Simulation summary

We ran DFT-PBE on tetragonal Sr$_2$FeRuO$_6$ [I4/m] and found that its maximum local magnetic moment is 3.58 μ_B, its magnetisation μ$_{0M}$ is 0.00 T and its energy by which FM order is favored over the best competing order is -102 meV per magnetic atom.
When LaMnPO [P4/nmm] is calculated with r²SCAN+rVV10, the maximum local magnetic moment is 3.69 μ_B, the magnetisation μ$_{0M}$ is 0.00 T and the energy by which FM order is favored over the best competing order is -530 meV per magnetic atom. Experimentally, it has an ordered moment of 3.28 μB (ZrCuSiAs type tetragonal, powder, for Mn, neutron diffraction).
When tetragonal Rb$_2$CoPdF$_6$ [P4/mmm] is calculated with r²SCAN+U, the maximum local magnetic moment is 2.60 μ_B, the magnetisation μ$_{0M}$ is 0.00 T and the energy by which FM order is favored over the best competing order is -203 meV per magnetic atom.
When MnNiIrAl [F-43m] is calculated with DFT-r2SCAN, the maximum local magnetic moment is 3.71 μ_B, the magnetisation μ$_{0M}$ is 1.11 T, the absolute spin polarisation at the Fermi level is 56 % and the energy by which FM order is favored over the best competing order is 60 meV per magnetic atom.